DFT results

With HSE12, we obtain for tetragonal Al3 Ca2 Ga4 Zn1 (P-4m2) a DOS within ~0.4 eV of EF of 0.163 states/eV per atom.

In the lab, GeTe (distorted rock salt, R3m) shows a band gap of 0.6 eV. With AM05, we obtain for tetragonal GeTe (germanium monotelluride) (P4/m) a theoretical bandgap of 0.00 eV.

In the lab, GaP (F-43m) shows a volume of 20.24 Å³/atom (diffraction). With PET-MAD-S 1.6 (machine-learned potential), we obtain for rock salt gallium(III) phosphide a V/N of 16.7 Å^3/atom.

With rev-vdW-DF2, we obtain for HfZrS2Se2 (Cm) (remark: doubtful: it includes the strain energy of another functional's geometry) a formation enthalpy of -1.57 eV/atom.

Calculations on rhombohedral Bi2 Cd1 K4(11-20) surface (R-3m) (slab thickness = 12.2 Å) with r2SCAN meta-GGA yield a theoretical bandgap of 0.63 eV.

Calculations on tetragonal Ir5 Mo4 V1 (P4/mmm) with SevenNet-0 (machine-learned potential) yield a formation enthalpy of -0.39 eV/atom.

With HSE06 hybrid DFT, we obtain for a palladium-on-copper substitution in stannite-type Cu2ZnGeTe4 (Pd doping level: 12.5%) a theoretical electronic gap between occupied and empty levels of 0.000 eV.

Calculations on tetragonal Ba1 P1 Pd2 Sb1 (I4/mmm) with DFT (PBEsol) yield a DOS within ~0.4 eV of EF of 0.446 states/eV per atom.

Calculations on a substitutional niobium atom in Pt (platinum) (Nb doping level: 12.5%) with HSE12s yield a DOS within ~0.4 eV of EF of 0.706 states/eV per atom.

Calculations on a (110) film of Hg1 Pt1 (film thickness ~8 Å) with HSE06 hybrid DFT yield a DOS within ~0.2 eV of EF of 0.210 states/eV per atom.

With r2SCAN meta-GGA, we obtain for neutral antisite rhodium on the scandium sublattice (8-fold site) in rhombohedral Cu1 Rh4 Sc3 (R-3m) (supercell of 32 atoms) a mean radial displacement of the defect's first coordination shell (positive outward) of -0.005 angstrom and a largest displacement magnitude among host-lattice atoms of 0.066 angstrom.

With DFT-LDA, we obtain for a neutral copper interstitial in tetragonal Cu2 La1 Zn2 (I4/mmm) (supercell of 25 atoms) a DOS within ~0.4 eV of EF of 0.597 states/eV per atom.

Calculations on monoclinic Ge2 Ir1 Ti2(1 0 0) surface (C2/m) (slab thickness = 8.7 Å) with HSE06 hybrid DFT yield a DOS within ~0.2 eV of EF of 0.373 states/eV per atom.

Calculations on triclinic ordered Zr5Mo0.5W0.5 (P-1) with DFT (PBEsol) yield a DOS within ~0.4 eV of EF of 1.323 states/eV per atom, a Voigt–Reuss–Hill shear modulus of 39.32 GPa, an E_Hill of 104.8 GPa, a highest phonon frequency at q = 0 for the cell used in the calculation of 197.8 cm-1, an energy of mixing ΔE_mix (reference states: Zr5Mo and Zr5W, both in space group C2/m) of 0.119 meV/atom and a νH of 0.332.

Calculations on a tungsten-on-scandium substitution in tetragonal Sc1 Te1 Zr1 (P4/nmm) (substituted fraction x = 1/8) with HSE06 hybrid DFT yield an energy of substitution of 3.89 eV.

With r²SCAN+D3(BJ)-ATM, we obtain for orthorhombic Ag2 Ge1 S4 Sb1(1 1 0) surface (Pmn2_1) (slab thickness = 10.3 Å) a theoretical bandgap of 1.63 eV.

Calculations on tetragonal Al1 Ca1 Mg1 Zn2(1 0 0) surface (I-4m2) (slab thickness = 12.6 Å) with DFT-LDA yield a DOS within ~0.2 eV of EF of 0.601 states/eV per atom.

With DFT (PBEsol), we obtain for Sc5CO5 (C2/m) a formation enthalpy of -2.94 eV/atom.

Calculations on monoclinic Au1 Cu2 Pd3 Sn8 (Pm) with HSE06 hybrid DFT yield a formation enthalpy of -0.29 eV/atom.

With DFT (PBEsol), we obtain for Co4PtNi8 (C2/m) a V/N of 10.8 Å^3/atom.

With r²SCANh, we obtain for a lutetium-on-gadolinium substitution in tetragonal GdVO4 (gadolinium vanadate) (I4_1/amd) (substituted fraction x = 1/6) a theoretical maximum bandgap in the neighbourhood of the Fermi energy of 4.221 eV, a theoretical electronic gap between occupied and empty levels of 4.221 eV, a total spin moment per cell of 35 Bohr magnetons and a largest atomic spin magnetic moment of 6.949 Bohr magnetons.

Calculations on the (100) surface of YScIn2N4 (I-4m2) (11.8 Å film) with DFT (PBEsol) yield a specific surface energy of 0.95 J m⁻².

Calculations on Ba2AgGa4Ge3 (P-4m2) with HISS yield a DOS within ~0.4 eV of EF of 0.274 states/eV per atom.

Calculations on rhombohedral Al1 In1 O3(11-20) surface (R3c) (slab thickness = 5.1 Å) with PBEsol+D3(BJ) yield a conduction band minimum below the vacuum level of 4.72 eV.